Simulation summary

- alpha-quartz silica (P3$_1$21): non-SCC DFTB (tight binding) average volume per atom 12.3 A^3/atom; vs experimental value: volume = 12.55 Å³/atom (diffraction)
- Ti$_2$CSn MAX phase, -1% uniaxial strain along [0001]: DFT (PBEsol) resistivity ρ at 300 K 13.2 μΩ-cm
- ε-ZrH2 (I4/mmm), -2.4% uniaxial strain along [100]: r2SCAN meta-GGA theoretical band gap 0.00 eV
- tetragonal intermetallic ScAl$_2$In (P4/mmm): DFT (PBEsol) ρ$_{calc}$ 4.794 g/cm3, average nearest-neighbour interatomic distance 2.964 Å, average distance between Al and its 12 nearest neighbours 2.969 Å, average distance between In and its 12 nearest neighbours 2.969 Å
- D022 tantalum trialuminide, -2.4% biaxial strain in the (110) plane: EAM (force field) average volume per atom 16.3 A^3/atom; vs experimental value: unstrained TaAl3 (I4/mmm): volume = 15.75 Å³/atom (293 K, diffraction)
- trigonal Y$_2$InN$_3$ (yttrium indium nitride) (P$\bar{3}$m1): DFT (PBEsol) (remark: doubtful) reciprocal of the direction-averaged inverse hole effective mass 0.559 m_e
- tetragonal nickel(II) sulfide (P4$_2$/mmc): DFT (PBEsol) modulus of rigidity (Hill average) 22.00 GPa, VRH-averaged elastic modulus E 62.24 GPa, second-order elastic constant C$_{11}$ 187.0 GPa, second-order elastic constant C$_{12}$ 42.28 GPa, second-order elastic constant C$_{13}$ 109.1 GPa, second-order elastic constant C$_{33}$ 252.3 GPa
- HfTiSi4 (F222): DFT (PBEsol) (remark: without LO-TO splitting) maximum zone-center phonon frequency (no LO-TO splitting) 406 cm-1
- AlB2-type YB2 (P6/mmm): MS2 theoretical band gap 0.00 eV; vs experimental value: band gap = 0 eV (metallic, no gap)
- L10 NiCu: DFT (PBEsol) (remark: without LO-TO splitting) maximum zone-center phonon frequency (no LO-TO splitting) 294 cm-1
- B2 YAu (Pm-3m): DFT (PBEsol) average volume per atom 22.3 A^3/atom; vs experimental value: volume = 22.54 Å³/atom (diffraction)
- delafossite AgInO2 (R-3m), -0.5% biaxial strain in the (0001) plane: DFT (PBE) theoretical E$_g$ (direct) 1.067 eV; vs experimental value: unstrained AgInO2 (3-layer polytype, R-3m): smallest direct gap = 3.0 eV (powder, diffuse reflectance)
- trigonal intermetallic IrAgCu$_2$ (P3m1): PET-OMAD-S (machine-learned potential) modulus of rigidity (Hill average) 63.63 GPa, VRH-averaged elastic modulus E 171.1 GPa, second-order elastic constant C$_{11}$ 310.5 GPa, second-order elastic constant C$_{12}$ 167.8 GPa, second-order elastic constant C$_{13}$ 108.3 GPa, second-order elastic constant C$_{33}$ 275.3 GPa
- orthorhombic nickel monoboride (Cmcm), +3% biaxial strain in the (001) plane: r2SCAN meta-GGA min. optical phonon freq. at Γ (imag. as negative) 191.4 cm-1
- trigonal GaAl$_2$P$_2$As (P3m1), +2% biaxial strain in the (0001) plane: DFT (PBEsol) (remark: without LO-TO splitting) maximum zone-center phonon frequency (no LO-TO splitting) 426 cm-1
- Ti4CN2 (I4/mmm): PET-MAD-S 1.6 (machine-learned potential) (remark: without LO-TO splitting) maximum zone-center phonon frequency (no LO-TO splitting) 704 cm-1
- tetragonal intermetallic RhNiTi$_2$ (P4/mmm), on the lattice of RhNiAl2: WC average DOS within approximately ±0.2 eV of the Fermi level 1.183 states/eV per atom
- tetragonal CdPbSe$_2$ (cadmium lead selenide) (P$\bar{4}$m2): DFT-LDA average volume per atom 32.1 A^3/atom
- AlGa3Sb4 (P-43m): PET-OMAD-S (machine-learned potential) longitudinal sound speed in the polycrystalline material 4.014 km/s, isotropic aggregate V$_S$ 2.271 km/s, Debye temperature from elastic constants 245.7 K
- gray tin (tin): GFN1-xTB (tight binding) average volume per atom 34.4 A^3/atom; vs experimental value: volume = 34.19 Å³/atom (diffraction)
- blue gold (AuIn$_2$), at 4 GPa: r2SCAN meta-GGA total EPC strength λ 0.341, electronic mean free path ℓ at 300 K 19.15 nm
- cubic potassium auride oxide (Pm$\bar{3}$m): DFT (PBE) theoretical E$_g$ (direct) 0.591 eV
- wurtzite indium antimonide: DFT (PBEsol) second-order elastic constant C$_{44}$ 16.26 GPa, Poisson's ratio (Voigt–Reuss–Hill average) 0.298, theoretical Vickers hardness (H$_v$, empirical model) 2.996 GPa, longitudinal sound speed in the polycrystalline material 3.489 km/s, isotropic aggregate V$_S$ 1.871 km/s, Debye temperature from elastic constants 190.8 K; vs experimental value: InSb (F-43m): Knoop hardness = 220 kgf/mm² (25 g load, orientation-dependent), longitudinal speed of sound = 3.7 km/s, transverse speed of sound = 1.91 km/s (293 K); InSb (sphalerite, F-43m): Poisson's ratio = 0.27; InSb (zincblende, F-43m): Debye temperature = 208 K (from elastic constants, referred to 0 K)
- HfZr2TiN4 (P4/mmm): r2SCAN meta-GGA bulk elastic modulus 272 GPa